| crystal | symmetry | system | functional | average volume per atom [Å³ per atom] | experimental value |
|---|---|---|---|---|---|
| CaRhPtO6 | P312 | - | vdW-DF2 | 13.7 | - |
| rhombohedral Lu2Rh3Ge | R-3m | - | r2SCAN | 17.0 | - |
| trigonal CaScLi2Ga2 | P-3m1 | - | r2SCAN | 20.7 | - |
| hexagonal Mg3BN3 | - | - | LDA | 12.0 | volume 12.46 Å³/atom (diffraction) |
| orthorhombic GeAsSe | Pnna | - | LDA | 23.9 | volume 24.94 Å³/atom (diffraction) |
| rhombohedral Ti3Mg2 | R-3m | - | MACE-MPA-0 (machine-learned potential) | 19.0 | - |
| orthorhombic Ti2HfIn | Cmmm | - | HISS | 19.4 | - |
| TeS2 | P-3m1 | -1.5% biaxial strain in the (0001) plane | PET-OMat-S+D3(BJ) (machine-learned potential) | 23.3 | - |
| ZrTiPbO2 | Cmcm | - | PBEsol | 15.2 | - |
| Cd8S2Te3Se3 | P1 | - | PBEsol | 29.3 | - |
| trigonal CsYCdBr6 | P312 | - | PBE0-1/3 | 41.3 | - |
| hexagonal Hf3N | P6_322 | - | r2SCAN | 17.4 | - |